PBE+D3(BJ) run on In3GaSe4 (P3m1), +1% uniaxial strain along [0001] (remark: without LO-TO splitting) finished: top zone-centre optical mode = 257 1/cm
PBE run on monoclinic Sc3InN4 (C2/m), +2.25% biaxial strain parallel to (001), zero out-of-plane strain (remark: without LO-TO splitting) finished: top zone-centre optical mode = 564 1/cm
PBE run on wurtzite LiI, biaxial ε∥ = +2.4%, (0001) plane (remark: without LO-TO splitting) finished: top zone-centre optical mode = 281 1/cm [experimental value: LiI (Fm-3m): highest zone-centre phonon 144 cm⁻¹ (film, far-infrared transmission)]
vdW-DF2 run on hexagonal Li3As (P6_3/mmc) (remark: without LO-TO splitting) finished: top zone-centre optical mode = 455 1/cm